With DFT (PBE), we obtain for Pd8PI (P-4) (-1% uniaxial strain along [110]) a c-axis length of 5.929 Å, a density ρ of 10.14 g cm⁻³, an avg. NN distance r_NN of 2.405 Å, a shortest bond length from Pd to its first coordination sphere of 2.345 Å, a maximum distance from Pd to its first-shell neighbors of 2.421 Å and a mean transverse strain ε_trans of 0.401 %.

Calculations on fluorite CdF2 (-1.2% biaxial strain in the (001) plane) with DFT (PBEsol) yield a mean atomic volume of 12.8 A^3/atom. Experiment gives unstrained CdF2 (Fm-3m) a volume of 13.03 Å³/atom (diffraction).

Calculations on Zr2GeSiO8 (P3) with DFT (PBEsol) yield a hole eff. mass (directional harmonic avg.) of 2.198 m_e.

With DFT (PBEsol), we obtain for SnHfO4 (Pnc2) (on the lattice of SnGeO4) an avg. NN distance r_NN of 1.961 Å and a ⟨d_NN⟩ (Hf site, 6-fold coordination) of 2.029 Å.

With DFT (PBE), we obtain for PtCuGa (F-43m) an enthalpy of formation of -0.12 eV per atom.

Calculations on InAl2P3 (Cmc21) (-2.25% biaxial strain in the (001) plane, other dimensions held) with DFT (PBE) (remark: doubtful: the k-points may have missed a band edge, or a crossing of bands) yield an electron band mass of 0.33 m_e.

Calculations on GeS2 (P3_221) with DFT-LDA yield a density ρ of 3.503 g cm⁻³, an avg. NN distance r_NN of 2.228 Å, an a-axis length of 5.711 Å, a c-axis length of 6.884 Å and a ⟨d_NN⟩ (S site, 2-fold coordination) of 2.232 Å. In experiments on GeS2 (β (low-temperature form)), the density is 2.99 g/cm³.

With DFT (PBEsol), we obtain for CuPt-ordered InGaAs2 (R3m) (+3.6% biaxial strain in the (0001) plane, other dimensions held) an E_strain of 27.24 meV atom⁻¹ and an average in-plane normal stress (+ tensile, − compressive) of 4.499 GPa.

Calculations on MoSi (P213) (+1.2% biaxial strain in the (110) plane) with DFT (PBE) yield a mean atomic volume of 14.7 A^3/atom.

Calculations on Ti2TaNbW4 (P2/m) with PET-OMat-S (machine-learned potential) (remark: without LO-TO splitting) yield a highest phonon wavenumber at q = 0 (without LO–TO splitting) of 256 cm⁻¹.

Calculations on AlGa2P3 (I-4m2) (+1% biaxial strain in the (001) plane) with DFT (PBEsol) yield an out-of-plane strain normal to (001) of -0.950 %.

Calculations on CuBiSbCl (P3m1) (at 0.5 GPa) with PBE+D3(BJ) yield a dilatation ΔV/V of -1.778 %.

Calculations on HfV3Si8 (Amm2) (-0.75% uniaxial strain along [001]) with DFT (PBEsol) yield a DOS near E_F (about ±0.4 eV) of 0.530 states/eV per atom, an E_strain of 0.276 meV atom⁻¹ and a uniaxial tensile stress (negative in compression) of -0.768 GPa.

Calculations on Ba2YNbO6 (Fm-3m) with DFT-LDA yield a calculated band gap of 2.93 eV. As measured, it has a band gap of 3.8 eV (powder, diffuse reflectance).

Calculations on chalcopyrite LiInSe2 with DFT (PBE) yield a bulk modulus K of 31 GPa.

With BLYP, we obtain for B2 CoAl (at 10 GPa) (remark: doubtful) an average Fermi velocity of 2.886 10⁵ m/s.

Calculations on AlCl3 (Pm-3m) with vdW-DF-cx yield a mean atomic volume of 25.4 A^3/atom. When AlCl3 (C2/m) is measured, the volume is 22.09 Å³/atom (diffraction).

Calculations on LuCuS2 (P3m1) with HSEsol yield a calculated band gap of 2.26 eV.

Calculations on IrPt3Ni4Si8 (Pm) (+0.8% uniaxial strain along [100]) with DFT (PBEsol) yield a mean atomic volume of 13.4 A^3/atom.

With DFT (PBE), we obtain for CdMg2As2 (P-3m1) a wavenumber of the lowest-lying optical phonon at the Brillouin zone centre (negative if imaginary) of 51.68 cm⁻¹.

With DFT-LDA, we obtain for BaAl2TiO6 (R32) an enthalpy of formation of -3.07 eV per atom.

Calculations on In2SbBr (P-6m2) with PBEsol+D3(BJ) (remark: doubtful: it includes the strain energy of another functional's geometry) yield an enthalpy of formation of -0.04 eV per atom.

With DFT (r2SCAN), we obtain for Ca2Sn (P6_3/mmc) (remark: doubtful: it includes the strain energy of another functional's geometry) an enthalpy of formation of -0.74 eV per atom.

Calculations on VNb2N3 (P-3m1) (on the lattice of TiNb2N3) with DFT (PBE) yield a net magnetic moment μ of 0.09 μ_B/atom.